Relaxed structures from a DFT study of interstitial Li in RuSi (P213)

They can include metastable forms and reference structures, such as a clean host or a free molecule. Learned potentials proposed many of the starting structures, and made any amorphous part.

A periodic cell (LiRu36Si36, charge +1), relaxed in r2SCAN with forces of up to 0.11 eV/Å left:
73
Lattice="0 -4.7051 -9.4102 -9.4102 0 4.7051 -4.7051 9.4102 0" pbc="T T T"
Ru -5.252 2.928 -7.651
Si -2.789 -2.763 -7.487
Si -5.098 -4.317 -6.659
Si -5.104 0.422 -6.684
Si -5.125 5.116 -6.676
Ru -7.594 -0.566 -6.458
Ru -2.908 -0.556 -6.501
Ru -7.599 4.167 -6.516
Si -9.226 -1.988 -5.353
Ru -6.443 -2.963 -5.322
Ru -1.777 -2.909 -5.287
Ru -11.18 1.783 -5.264
Ru -6.451 1.878 -5.324
Si -4.28 -1.958 -5.128
Si -8.983 2.794 -5.119
Si -4.268 2.79 -5.104
Si -6.398 -0.19 -4.353
Si -11.351 -0.401 -4.295
Si -1.917 -0.424 -4.308
Si -11.333 4.284 -4.316
Si -6.62 4.305 -4.302
Ru -8.832 -4.105 -4.174
Ru -8.793 0.599 -4.152
Ru -4.113 0.557 -4.164
Ru -4.146 5.263 -4.152
Ru -8.828 5.259 -4.146
Li -7.832 -1.564 -3.918
Ru -10.006 -1.803 -2.961
Ru -5.304 -1.826 -2.919
Ru -9.967 2.91 -2.91
Ru -5.262 2.894 -2.906
Ru -5.271 7.593 -2.919
Si -12.16 1.928 -2.781
Si -7.467 1.95 -2.76
Si -2.786 1.951 -2.791
Si -7.475 6.634 -2.772
Si -7.423 -3 -2.536
Si -9.807 0.391 -1.958
Si -5.122 0.377 -1.93
Si -9.783 5.103 -1.925
Si -5.108 5.103 -1.943
Ru -7.607 -0.604 -1.752
Ru -2.93 -0.586 -1.804
Ru -12.301 4.123 -1.792
Ru -7.594 4.141 -1.788
Ru -2.896 4.154 -1.794
Ru -1.878 1.733 -0.599
Ru -11.186 1.78 -0.574
Ru -6.497 1.772 -0.567
Ru -6.485 6.485 -0.569
Ru -11.144 6.454 -0.471
Si -9.003 -1.941 -0.403
Si -8.98 2.751 -0.43
Si -4.3 2.758 -0.431
Si -8.97 7.456 -0.395
Si -4.285 7.476 -0.427
Si -6.637 -0.423 0.439
Si -11.359 4.268 0.435
Si -6.626 4.288 0.412
Si -6.662 8.969 0.399
Ru -4.129 5.273 0.544
Ru -4.16 0.543 0.551
Ru -8.848 0.554 0.561
Ru -8.813 5.251 0.581
Ru -9.964 2.889 1.763
Ru -5.258 2.909 1.771
Ru -9.951 7.599 1.81
Si -7.451 1.933 1.922
Si -12.167 6.631 1.948
Si -7.457 6.668 1.907
Si -9.835 0.369 2.757
Si -9.795 5.122 2.769
Ru -12.319 8.836 2.905

A periodic cell (LiRu36Si36, charge -1), relaxed in r2SCAN with forces of up to 0.20 eV/Å left:
73
Lattice="0 -4.7051 -9.4102 -9.4102 0 4.7051 -4.7051 9.4102 0" pbc="T T T"
Ru -5.26 2.918 -7.671
Si -2.8 -2.782 -7.486
Si -5.102 -4.339 -6.665
Si -5.13 0.4 -6.674
Si -5.13 5.112 -6.694
Ru -7.556 -0.594 -6.458
Ru -2.923 -0.578 -6.498
Ru -7.606 4.158 -6.531
Si -9.25 -1.98 -5.37
Ru -6.431 -2.984 -5.33
Ru -1.783 -2.925 -5.281
Ru -11.181 1.773 -5.256
Ru -6.439 1.909 -5.311
Si -4.279 -1.98 -5.127
Si -8.978 2.783 -5.113
Si -4.258 2.783 -5.096
Si -6.41 -0.179 -4.357
Si -11.362 -0.413 -4.289
Si -1.923 -0.436 -4.313
Si -11.337 4.278 -4.314
Si -6.617 4.279 -4.315
Ru -8.832 -4.1 -4.2
Ru -4.12 0.541 -4.16
Ru -8.812 0.589 -4.15
Ru -8.826 5.234 -4.138
Ru -4.158 5.259 -4.15
Li -7.832 -1.586 -3.93
Ru -10.021 -1.828 -2.965
Ru -5.314 -1.839 -2.927
Ru -9.978 2.901 -2.911
Ru -5.261 2.88 -2.884
Ru -5.279 7.588 -2.919
Si -12.182 1.933 -2.782
Si -7.471 1.933 -2.76
Si -2.806 1.95 -2.792
Si -7.484 6.625 -2.774
Si -7.438 -3.014 -2.536
Si -9.812 0.369 -1.958
Si -5.135 0.358 -1.929
Si -9.793 5.089 -1.918
Si -5.12 5.093 -1.945
Ru -7.613 -0.612 -1.759
Ru -2.937 -0.601 -1.8
Ru -12.301 4.128 -1.779
Ru -7.606 4.119 -1.779
Ru -2.908 4.163 -1.786
Ru -1.907 1.727 -0.604
Ru -11.206 1.758 -0.596
Ru -6.508 1.756 -0.561
Ru -6.493 6.468 -0.575
Ru -11.151 6.454 -0.47
Si -9.01 -1.948 -0.406
Si -9.001 2.727 -0.424
Si -4.303 2.737 -0.442
Si -8.973 7.437 -0.395
Si -4.292 7.46 -0.434
Si -6.643 -0.446 0.43
Si -11.366 4.27 0.44
Si -6.634 4.266 0.418
Si -6.667 8.965 0.395
Ru -4.173 0.519 0.546
Ru -8.844 0.534 0.572
Ru -8.814 5.239 0.585
Ru -4.138 5.263 0.553
Ru -10.005 2.88 1.766
Ru -5.253 2.884 1.761
Ru -9.956 7.579 1.816
Si -7.452 1.917 1.924
Si -7.449 6.647 1.914
Si -12.17 6.609 1.956
Si -9.83 0.366 2.773
Si -9.78 5.102 2.785
Ru -12.318 8.815 2.907

A periodic cell (LiRu36Si36, atomic moments summing to 1 μB), relaxed in r2SCAN with forces of up to 0.11 eV/Å left:
73
Lattice="0 -4.7051 -9.4102 -9.4102 0 4.7051 -4.7051 9.4102 0" pbc="T T T"
Ru -5.254 2.929 -7.661
Si -2.791 -2.765 -7.487
Si -5.1 -4.318 -6.658
Si -5.111 0.422 -6.68
Si -5.123 5.119 -6.683
Ru -7.577 -0.575 -6.456
Ru -2.913 -0.56 -6.499
Ru -7.599 4.169 -6.522
Si -9.229 -1.992 -5.364
Ru -6.436 -2.965 -5.323
Ru -1.777 -2.912 -5.285
Ru -11.178 1.786 -5.26
Ru -6.443 1.898 -5.319
Si -4.278 -1.96 -5.127
Si -8.978 2.794 -5.117
Si -4.263 2.793 -5.102
Si -6.402 -0.181 -4.356
Si -11.349 -0.399 -4.295
Si -1.915 -0.423 -4.311
Si -11.332 4.286 -4.312
Si -6.617 4.3 -4.306
Ru -8.825 -4.1 -4.183
Ru -8.8 0.603 -4.15
Ru -4.113 0.556 -4.163
Ru -4.149 5.268 -4.152
Ru -8.826 5.254 -4.141
Li -7.837 -1.565 -3.928
Ru -10.013 -1.81 -2.965
Ru -5.305 -1.825 -2.922
Ru -9.968 2.913 -2.91
Ru -5.259 2.893 -2.896
Ru -5.272 7.595 -2.92
Si -12.165 1.935 -2.781
Si -7.466 1.947 -2.759
Si -2.792 1.956 -2.791
Si -7.476 6.635 -2.772
Si -7.423 -2.998 -2.536
Si -9.804 0.385 -1.96
Si -5.125 0.375 -1.93
Si -9.784 5.103 -1.92
Si -5.111 5.104 -1.945
Ru -7.605 -0.602 -1.756
Ru -2.931 -0.589 -1.801
Ru -12.296 4.13 -1.784
Ru -7.595 4.137 -1.785
Ru -2.898 4.165 -1.791
Ru -1.888 1.735 -0.604
Ru -11.19 1.773 -0.585
Ru -6.498 1.774 -0.563
Ru -6.484 6.482 -0.573
Ru -11.143 6.46 -0.47
Si -9.004 -1.939 -0.407
Si -8.987 2.745 -0.427
Si -4.296 2.756 -0.433
Si -8.969 7.452 -0.395
Si -4.284 7.476 -0.429
Si -6.637 -0.427 0.434
Si -11.36 4.274 0.437
Si -6.626 4.283 0.414
Si -6.663 8.972 0.398
Ru -4.13 5.275 0.547
Ru -8.842 0.549 0.566
Ru -4.163 0.539 0.551
Ru -8.809 5.25 0.584
Ru -9.982 2.891 1.763
Ru -5.253 2.905 1.77
Ru -9.95 7.597 1.813
Si -7.45 1.931 1.924
Si -12.166 6.63 1.95
Si -7.452 6.664 1.911
Si -9.834 0.371 2.763
Si -9.785 5.117 2.777
Ru -12.316 8.834 2.907

A periodic cell (LiRu80Si80, atomic moments summing to 1.1 μB), relaxed in r2SCAN:
161
Lattice="4.7051 9.4102 9.4102 9.4102 -4.7051 9.4102 4.7051 9.4102 -9.4102" pbc="T T T"
Ru 6.496 8.832 -6.484
Si 5.106 7.472 -5.118
Si 7.46 8.978 -4.257
Si 7.473 13.705 -4.26
Ru 5.267 5.276 -4.146
Ru 5.262 9.987 -4.138
Ru 4.139 7.645 -2.939
Ru 8.85 7.622 -2.913
Ru 8.86 12.334 -2.886
Si 6.639 6.651 -2.766
Si 6.643 11.354 -2.751
Si 4.287 5.143 -1.962
Si 8.981 5.112 -1.941
Si 8.998 9.831 -1.926
Si 9.001 14.538 -1.928
Ru 6.486 4.152 -1.786
Ru 6.499 8.86 -1.79
Ru 11.196 8.858 -1.778
Ru 2.956 1.753 -0.604
Ru 7.615 6.506 -0.566
Ru 12.227 6.453 -0.596
Ru 7.617 11.209 -0.553
Si 5.12 2.759 -0.417
Si 5.146 7.517 -0.393
Si 9.81 7.475 -0.416
Si 9.824 12.188 -0.407
Si 7.478 4.292 0.409
Si 12.143 4.266 0.414
Si 3.001 4.542 0.364
Si 7.472 9.012 0.422
Si 12.165 9.024 0.421
Si 7.468 13.705 0.42
Ru 0.558 0.602 0.548
Ru 5.289 5.283 0.566
Ru 9.942 5.253 0.568
Ru 5.27 9.983 0.572
Ru 9.97 9.986 0.568
Ru 9.97 14.688 0.571
Ru 13.508 7.619 1.749
Ru 4.102 2.907 1.791
Ru 8.834 2.914 1.794
Ru 4.144 7.636 1.815
Ru 8.844 7.627 1.786
Ru 8.844 12.335 1.795
Ru 8.844 17.047 1.789
Si 6.633 1.946 1.945
Si 11.316 6.644 1.937
Si 6.643 11.357 1.945
Si 11.35 11.356 1.939
Si 11.354 16.046 1.938
Si 6.644 6.667 1.951
Si 1.978 1.712 2.173
Si 13.683 5.132 2.746
Si 4.316 0.415 2.789
Si 4.283 5.106 2.785
Si 8.984 5.117 2.772
Si 8.991 9.831 2.771
Si 13.708 9.815 2.753
Si 8.995 14.533 2.77
Ru 6.481 4.148 2.919
Ru 11.189 4.144 2.912
Ru 6.5 8.86 2.927
Ru 11.191 8.854 2.916
Ru 11.198 13.555 2.918
Ru 7.622 1.801 4.144
Ru 12.321 1.796 4.134
Ru 7.617 6.499 4.141
Ru 12.319 6.503 4.134
Ru 7.617 11.211 4.147
Ru 12.328 11.196 4.133
Ru 12.323 15.908 4.147
Ru 2.96 1.766 4.236
Si 5.145 2.774 4.321
Si 9.82 2.773 4.293
Si 5.113 7.476 4.291
Si 9.818 7.478 4.289
Si 14.505 7.482 4.304
Si 9.821 12.18 4.287
Si 14.523 12.173 4.289
Si 7.469 -0.398 5.117
Si 7.47 4.3 5.122
Si 12.173 4.309 5.108
Si 7.465 9.005 5.125
Si 12.172 9.002 5.117
Si 7.465 13.712 5.129
Si 12.171 13.702 5.119
Ru 5.288 0.568 5.292
Ru 9.971 0.572 5.283
Ru 5.268 5.271 5.278
Ru 9.967 5.278 5.263
Ru 5.263 9.98 5.279
Ru 9.973 9.979 5.267
Ru 14.671 9.972 5.274
Ru 14.668 14.673 5.268
Ru 8.822 -1.794 6.481
Ru 8.849 2.929 6.496
Ru 4.133 7.619 6.494
Ru 8.84 7.622 6.491
Ru 13.543 7.625 6.499
Ru 8.849 12.338 6.486
Ru 13.535 12.32 6.487
Si 6.603 -2.753 6.615
Si 11.348 1.972 6.62
Si 6.641 6.646 6.647
Si 11.343 6.651 6.643
Si 6.655 11.35 6.642
Si 16.048 11.34 6.643
Si 11.341 11.356 6.642
Si 6.654 1.947 6.656
Si 9.022 0.429 7.484
Si 8.991 5.134 7.469
Si 13.7 5.132 7.47
Si 9.006 9.813 7.458
Si 13.693 9.827 7.473
Ru 6.499 4.152 7.631
Ru 11.196 4.18 7.604
Ru 6.483 8.842 7.622
Ru 11.197 8.85 7.625
Ru 15.898 8.851 7.627
Ru 15.878 13.527 7.62
Ru 11.228 -0.562 7.662
Si 9.587 -1.978 8.757
Ru 7.631 1.8 8.85
Ru 12.363 1.911 8.806
Ru 12.319 11.203 8.849
Ru 7.62 6.504 8.853
Ru 12.328 6.506 8.853
Ru 17.027 11.199 8.853
Si 9.828 2.804 8.995
Si 5.112 7.481 8.998
Si 9.822 7.479 9.003
Si 14.526 7.479 9.002
Si 14.513 12.169 8.997
Si 7.471 4.301 9.829
Si 12.182 4.309 9.828
Si 7.477 8.999 9.813
Si 12.176 9.002 9.828
Ru 10.009 0.614 9.978
Ru 9.976 5.278 9.978
Ru 9.978 9.974 9.988
Ru 14.675 9.975 9.98
Li 10.975 -1.554 10.196
Ru 8.841 2.929 11.202
Ru 8.842 7.629 11.209
Ru 13.549 7.627 11.203
Si 16.05 11.353 11.348
Si 11.349 1.958 11.366
Si 11.348 6.649 11.351
Si 8.996 5.123 12.181
Si 13.701 5.124 12.187
Si 13.698 9.828 12.182
Ru 11.195 4.143 12.333
Ru 11.204 8.851 12.332
Ru 15.897 8.853 12.335
Ru 11.196 -0.596 12.369
Ru 12.318 6.501 13.547
Ru 12.319 1.784 13.559
Si 9.822 7.473 13.701
Si 14.524 7.471 13.695
Si 12.169 4.295 14.531
Si 13.68 5.092 16.882

A periodic cell (LiRu80Si80, charge +1), relaxed in r2SCAN:
161
Lattice="4.7051 9.4102 9.4102 9.4102 -4.7051 9.4102 4.7051 9.4102 -9.4102" pbc="T T T"
Ru 6.498 8.827 -6.486
Si 5.107 7.469 -5.118
Si 7.46 8.972 -4.26
Si 7.47 13.7 -4.259
Ru 5.268 5.272 -4.15
Ru 5.263 9.983 -4.142
Ru 4.14 7.642 -2.937
Ru 8.852 7.618 -2.91
Ru 8.861 12.33 -2.885
Si 6.641 6.648 -2.769
Si 6.643 11.351 -2.751
Si 4.293 5.141 -1.968
Si 8.982 5.111 -1.941
Si 9.001 9.827 -1.927
Si 9.001 14.534 -1.929
Ru 6.485 4.149 -1.785
Ru 6.498 8.858 -1.794
Ru 11.199 8.851 -1.781
Ru 2.952 1.752 -0.602
Ru 12.232 6.446 -0.595
Ru 7.612 6.503 -0.567
Ru 7.618 11.202 -0.554
Si 5.119 2.753 -0.417
Si 5.144 7.51 -0.401
Si 9.809 7.472 -0.414
Si 9.823 12.185 -0.407
Si 7.48 4.289 0.407
Si 12.142 4.26 0.414
Si 3.003 4.525 0.364
Si 7.471 9.006 0.418
Si 12.161 9.02 0.42
Si 7.466 13.702 0.418
Ru 0.555 0.599 0.55
Ru 5.288 5.281 0.561
Ru 9.942 5.253 0.564
Ru 5.267 9.978 0.567
Ru 9.969 9.984 0.564
Ru 9.97 14.685 0.567
Ru 13.51 7.624 1.746
Ru 4.105 2.904 1.796
Ru 8.836 2.912 1.793
Ru 4.141 7.628 1.8
Ru 8.842 7.626 1.789
Ru 8.843 12.331 1.794
Ru 8.845 17.041 1.792
Si 6.635 1.941 1.946
Si 11.316 6.644 1.936
Si 6.644 6.662 1.95
Si 6.643 11.353 1.942
Si 11.349 11.352 1.941
Si 11.356 16.041 1.938
Si 1.981 1.705 2.173
Si 13.683 5.124 2.749
Si 4.319 0.411 2.788
Si 4.287 5.102 2.784
Si 8.985 5.114 2.771
Si 8.993 9.829 2.768
Si 13.708 9.815 2.756
Si 8.995 14.53 2.768
Ru 6.484 4.143 2.918
Ru 11.19 4.142 2.912
Ru 6.492 8.854 2.925
Ru 11.191 8.851 2.916
Ru 11.197 13.553 2.916
Ru 7.625 1.794 4.147
Ru 12.319 1.792 4.136
Ru 7.614 6.494 4.142
Ru 12.319 6.501 4.129
Ru 7.616 11.202 4.145
Ru 12.325 11.193 4.135
Ru 12.326 15.904 4.146
Ru 2.961 1.76 4.234
Si 5.145 2.771 4.324
Si 9.821 2.771 4.292
Si 5.113 7.469 4.292
Si 9.817 7.476 4.29
Si 14.505 7.478 4.306
Si 9.82 12.177 4.288
Si 14.522 12.171 4.291
Si 7.469 -0.404 5.118
Si 7.47 4.296 5.122
Si 12.172 4.306 5.108
Si 7.463 9 5.125
Si 12.171 9 5.117
Si 7.466 13.707 5.123
Si 12.171 13.699 5.116
Ru 5.289 0.566 5.289
Ru 9.97 0.565 5.277
Ru 5.267 5.268 5.274
Ru 9.968 5.275 5.262
Ru 5.256 9.977 5.273
Ru 9.97 9.977 5.265
Ru 14.669 9.972 5.271
Ru 14.667 14.671 5.265
Ru 8.838 -1.794 6.475
Ru 8.849 2.925 6.495
Ru 4.135 7.612 6.493
Ru 8.84 7.62 6.493
Ru 13.542 7.621 6.497
Ru 8.845 12.336 6.487
Ru 13.536 12.321 6.489
Si 6.61 -2.758 6.617
Si 11.345 1.972 6.617
Si 6.641 6.642 6.649
Si 11.342 6.648 6.645
Si 6.654 11.345 6.64
Si 16.049 11.335 6.645
Si 11.339 11.353 6.643
Si 6.653 1.944 6.658
Si 9.012 0.431 7.477
Si 8.99 5.131 7.467
Si 13.699 5.13 7.468
Si 9.004 9.812 7.459
Si 13.693 9.823 7.472
Ru 6.499 4.148 7.629
Ru 11.196 4.173 7.607
Ru 6.481 8.841 7.621
Ru 11.195 8.847 7.623
Ru 15.899 8.848 7.625
Ru 15.877 13.524 7.617
Ru 11.212 -0.555 7.656
Si 9.589 -1.984 8.762
Ru 12.357 1.886 8.804
Ru 12.317 11.199 8.847
Ru 7.633 1.795 8.854
Ru 7.621 6.5 8.853
Ru 12.327 6.502 8.853
Ru 17.027 11.196 8.853
Si 9.825 2.801 8.997
Si 5.111 7.477 9.001
Si 9.822 7.477 9.004
Si 14.526 7.475 9.001
Si 14.513 12.166 8.997
Si 7.47 4.298 9.829
Si 12.177 4.309 9.826
Si 7.474 8.995 9.812
Si 12.176 8.998 9.826
Ru 10.015 0.606 9.976
Ru 9.972 5.277 9.977
Ru 9.976 9.974 9.984
Ru 14.673 9.973 9.976
Li 10.974 -1.56 10.2
Ru 8.845 2.923 11.204
Ru 8.843 7.626 11.209
Ru 13.55 7.622 11.204
Si 16.049 11.35 11.347
Si 11.347 1.954 11.369
Si 11.348 6.645 11.352
Si 8.996 5.119 12.18
Si 13.698 5.121 12.18
Si 13.698 9.824 12.178
Ru 11.198 4.142 12.333
Ru 11.205 8.845 12.331
Ru 15.899 8.85 12.331
Ru 11.195 -0.605 12.367
Ru 12.321 1.777 13.555
Ru 12.319 6.491 13.555
Si 9.822 7.47 13.704
Si 14.527 7.464 13.688
Si 12.167 4.287 14.533
Si 13.677 5.086 16.878

A periodic cell (LiRu36Si36, charge +1), relaxed in HSE06:
73
Lattice="0 -4.7051 -9.4102 -9.4102 0 4.7051 -4.7051 9.4102 0" pbc="T T T"
Ru -5.261 2.939 -7.662
Si -2.785 -2.761 -7.483
Si -5.098 -4.314 -6.658
Si -5.101 0.418 -6.691
Si -5.128 5.116 -6.68
Ru -7.603 -0.573 -6.456
Ru -2.922 -0.569 -6.491
Ru -7.612 4.149 -6.504
Si -9.216 -1.994 -5.351
Ru -6.44 -2.965 -5.322
Ru -1.77 -2.921 -5.298
Ru -11.168 1.773 -5.275
Ru -6.439 1.858 -5.329
Si -4.284 -1.965 -5.127
Si -8.986 2.788 -5.116
Si -4.269 2.785 -5.103
Si -6.403 -0.195 -4.357
Si -11.358 -0.397 -4.301
Si -1.925 -0.422 -4.314
Si -11.334 4.289 -4.323
Si -6.625 4.306 -4.31
Ru -8.83 -4.103 -4.157
Ru -8.782 0.608 -4.134
Ru -4.113 0.565 -4.148
Ru -8.815 5.267 -4.135
Ru -4.129 5.272 -4.136
Li -7.836 -1.565 -3.92
Ru -10.014 -1.785 -2.974
Ru -5.306 -1.81 -2.923
Ru -9.976 2.925 -2.923
Ru -5.271 2.915 -2.923
Ru -5.281 7.61 -2.929
Si -12.156 1.935 -2.778
Si -7.463 1.955 -2.753
Si -2.784 1.952 -2.787
Si -7.469 6.637 -2.769
Si -7.418 -2.995 -2.542
Si -9.803 0.391 -1.958
Si -5.119 0.373 -1.927
Si -9.775 5.101 -1.929
Si -5.108 5.106 -1.944
Ru -2.938 -0.599 -1.796
Ru -12.317 4.12 -1.785
Ru -7.608 4.129 -1.776
Ru -2.914 4.134 -1.785
Ru -7.625 -0.62 -1.744
Ru -1.855 1.729 -0.614
Ru -11.179 1.771 -0.583
Ru -6.487 1.761 -0.579
Ru -6.478 6.478 -0.579
Ru -11.139 6.441 -0.493
Si -9.01 -1.945 -0.398
Si -8.985 2.747 -0.423
Si -4.303 2.751 -0.427
Si -8.973 7.452 -0.392
Si -4.288 7.47 -0.424
Si -6.641 -0.421 0.432
Si -11.359 4.27 0.43
Si -6.629 4.29 0.407
Si -6.664 8.973 0.392
Ru -8.835 0.565 0.575
Ru -4.143 0.552 0.562
Ru -8.802 5.261 0.59
Ru -4.121 5.283 0.556
Ru -9.975 2.906 1.764
Ru -5.265 2.92 1.76
Ru -9.961 7.613 1.794
Si -7.443 1.933 1.93
Si -7.452 6.67 1.912
Si -12.161 6.634 1.952
Si -9.828 0.364 2.754
Si -9.786 5.125 2.769
Ru -12.327 8.822 2.915

A periodic cell (LiRu36Si36, net moment 1 μB), relaxed in HSE06:
73
Lattice="0 -4.7051 -9.4102 -9.4102 0 4.7051 -4.7051 9.4102 0" pbc="T T T"
Ru -5.258 2.943 -7.675
Si -2.789 -2.766 -7.481
Si -5.098 -4.318 -6.661
Si -5.111 0.415 -6.685
Si -5.129 5.12 -6.686
Ru -7.571 -0.595 -6.456
Ru -2.926 -0.577 -6.491
Ru -7.613 4.152 -6.508
Si -9.218 -1.989 -5.367
Ru -6.434 -2.974 -5.325
Ru -1.77 -2.923 -5.291
Ru -11.164 1.775 -5.274
Ru -6.408 1.903 -5.326
Si -4.285 -1.968 -5.125
Si -8.976 2.785 -5.11
Si -4.257 2.79 -5.093
Si -6.412 -0.171 -4.367
Si -11.353 -0.394 -4.295
Si -1.927 -0.421 -4.317
Si -11.333 4.29 -4.324
Si -6.617 4.299 -4.309
Ru -8.831 -4.101 -4.168
Ru -8.807 0.614 -4.123
Ru -4.115 0.561 -4.146
Ru -8.81 5.264 -4.13
Ru -4.131 5.275 -4.132
Li -7.839 -1.558 -3.934
Ru -10.021 -1.806 -2.973
Ru -5.308 -1.805 -2.928
Ru -9.98 2.935 -2.923
Ru -5.266 2.918 -2.897
Ru -5.28 7.612 -2.93
Si -12.162 1.943 -2.781
Si -7.463 1.957 -2.761
Si -2.794 1.954 -2.789
Si -7.468 6.636 -2.768
Si -7.422 -2.988 -2.551
Si -9.809 0.383 -1.961
Si -5.122 0.372 -1.928
Si -9.777 5.104 -1.926
Si -5.106 5.106 -1.939
Ru -7.626 -0.612 -1.75
Ru -2.938 -0.603 -1.795
Ru -12.319 4.132 -1.781
Ru -7.613 4.126 -1.767
Ru -2.909 4.14 -1.778
Ru -1.858 1.73 -0.615
Ru -11.19 1.765 -0.602
Ru -6.49 1.76 -0.576
Ru -6.474 6.476 -0.581
Ru -11.146 6.448 -0.499
Si -9.011 -1.943 -0.402
Si -8.998 2.744 -0.416
Si -4.301 2.747 -0.43
Si -8.972 7.447 -0.393
Si -4.286 7.467 -0.428
Si -6.641 -0.425 0.428
Si -11.358 4.278 0.432
Si -6.631 4.287 0.416
Si -6.666 8.973 0.391
Ru -4.146 0.545 0.558
Ru -8.829 0.562 0.577
Ru -8.797 5.267 0.592
Ru -4.121 5.282 0.56
Ru -10.01 2.894 1.767
Ru -5.254 2.91 1.756
Ru -9.961 7.61 1.794
Si -7.442 1.933 1.931
Si -7.44 6.663 1.921
Si -12.157 6.628 1.955
Si -9.826 0.365 2.755
Si -9.768 5.111 2.778
Ru -12.326 8.818 2.915

A periodic cell (LiRu36Si36, charge -1), relaxed in HSE06 with forces of up to 0.22 eV/Å left:
73
Lattice="0 -4.7051 -9.4102 -9.4102 0 4.7051 -4.7051 9.4102 0" pbc="T T T"
Ru -5.28 2.927 -7.688
Si -2.798 -2.779 -7.489
Si -5.103 -4.336 -6.665
Si -5.124 0.399 -6.68
Si -5.126 5.111 -6.7
Ru -7.565 -0.602 -6.457
Ru -2.937 -0.594 -6.488
Ru -7.618 4.146 -6.517
Si -9.244 -1.989 -5.366
Ru -6.425 -2.994 -5.335
Ru -1.777 -2.937 -5.296
Ru -11.172 1.768 -5.27
Ru -6.413 1.901 -5.315
Si -4.287 -1.988 -5.126
Si -8.978 2.775 -5.108
Si -4.256 2.779 -5.097
Si -6.42 -0.178 -4.366
Si -11.364 -0.405 -4.292
Si -1.932 -0.432 -4.317
Si -11.338 4.281 -4.317
Si -6.615 4.279 -4.317
Ru -8.818 -4.099 -4.187
Ru -4.126 0.55 -4.144
Ru -8.815 0.597 -4.127
Ru -8.81 5.24 -4.128
Ru -4.146 5.268 -4.133
Li -7.836 -1.583 -3.939
Ru -10.038 -1.816 -2.972
Ru -5.312 -1.822 -2.938
Ru -9.981 2.92 -2.925
Ru -5.274 2.888 -2.893
Ru -5.292 7.598 -2.93
Si -12.175 1.946 -2.776
Si -7.471 1.936 -2.756
Si -2.805 1.951 -2.793
Si -7.478 6.621 -2.772
Si -7.432 -3.002 -2.543
Si -9.813 0.366 -1.958
Si -5.133 0.354 -1.928
Si -9.786 5.088 -1.923
Si -5.115 5.087 -1.945
Ru -7.628 -0.622 -1.753
Ru -2.949 -0.625 -1.79
Ru -12.31 4.136 -1.76
Ru -7.623 4.103 -1.76
Ru -2.915 4.15 -1.775
Ru -11.199 1.739 -0.611
Ru -6.496 1.748 -0.571
Ru -1.887 1.724 -0.63
Ru -6.483 6.458 -0.59
Ru -11.147 6.446 -0.498
Si -9.017 -1.954 -0.404
Si -9.012 2.719 -0.408
Si -4.301 2.731 -0.441
Si -8.977 7.429 -0.391
Si -4.295 7.456 -0.43
Si -6.646 -0.444 0.425
Si -11.367 4.275 0.438
Si -6.635 4.271 0.415
Si -6.671 8.969 0.386
Ru -8.826 0.535 0.59
Ru -4.16 0.527 0.556
Ru -8.8 5.251 0.599
Ru -4.126 5.276 0.566
Ru -5.258 2.897 1.745
Ru -10.027 2.902 1.78
Ru -9.965 7.596 1.801
Si -7.448 1.92 1.933
Si -7.444 6.653 1.921
Si -12.164 6.612 1.956
Si -9.826 0.359 2.767
Si -9.772 5.104 2.787
Ru -12.33 8.8 2.918

A periodic cell (LiRu36Si36, charge +1), relaxed in DD-RSH-CAM with forces of up to 0.15 eV/Å left:
73
Lattice="0 -4.7051 -9.4102 -9.4102 0 4.7051 -4.7051 9.4102 0" pbc="T T T"
Ru -5.256 2.938 -7.66
Si -2.788 -2.761 -7.485
Si -5.098 -4.314 -6.659
Si -5.1 0.42 -6.691
Si -5.13 5.119 -6.679
Ru -7.599 -0.568 -6.46
Ru -2.915 -0.562 -6.496
Ru -7.606 4.158 -6.509
Si -9.22 -1.992 -5.354
Ru -6.439 -2.965 -5.322
Ru -1.776 -2.917 -5.291
Ru -11.174 1.778 -5.27
Ru -6.443 1.862 -5.324
Si -4.284 -1.961 -5.128
Si -8.985 2.792 -5.117
Si -4.269 2.787 -5.104
Si -6.399 -0.193 -4.357
Si -11.355 -0.396 -4.3
Si -1.923 -0.424 -4.312
Si -11.333 4.288 -4.322
Si -6.623 4.304 -4.307
Ru -8.834 -4.106 -4.163
Ru -4.117 0.561 -4.155
Ru -8.785 0.605 -4.139
Ru -8.819 5.264 -4.141
Ru -4.136 5.264 -4.143
Li -7.834 -1.565 -3.92
Ru -10.011 -1.789 -2.969
Ru -5.303 -1.816 -2.918
Ru -9.972 2.919 -2.916
Ru -5.264 2.905 -2.915
Ru -5.278 7.601 -2.925
Si -12.157 1.934 -2.779
Si -2.785 1.949 -2.788
Si -7.464 1.953 -2.753
Si -7.471 6.634 -2.769
Si -7.42 -2.998 -2.539
Si -9.805 0.392 -1.957
Si -5.122 0.375 -1.926
Si -9.776 5.101 -1.929
Si -5.109 5.105 -1.944
Ru -2.937 -0.596 -1.8
Ru -12.312 4.127 -1.788
Ru -7.601 4.133 -1.781
Ru -2.906 4.143 -1.792
Ru -7.621 -0.615 -1.748
Ru -1.857 1.734 -0.608
Ru -11.181 1.773 -0.58
Ru -6.492 1.765 -0.572
Ru -6.482 6.481 -0.572
Ru -11.145 6.444 -0.488
Si -9.011 -1.944 -0.399
Si -8.983 2.748 -0.424
Si -4.301 2.753 -0.428
Si -8.973 7.453 -0.391
Si -4.288 7.473 -0.427
Si -6.641 -0.423 0.434
Si -11.357 4.267 0.432
Si -6.626 4.289 0.408
Si -6.667 8.972 0.394
Ru -4.123 5.28 0.549
Ru -4.151 0.547 0.557
Ru -8.841 0.56 0.57
Ru -8.803 5.258 0.587
Ru -9.971 2.897 1.769
Ru -5.261 2.917 1.764
Ru -9.957 7.606 1.802
Si -7.444 1.932 1.928
Si -12.164 6.633 1.95
Si -7.453 6.672 1.911
Si -9.83 0.363 2.754
Si -9.788 5.126 2.77
Ru -12.322 8.826 2.91
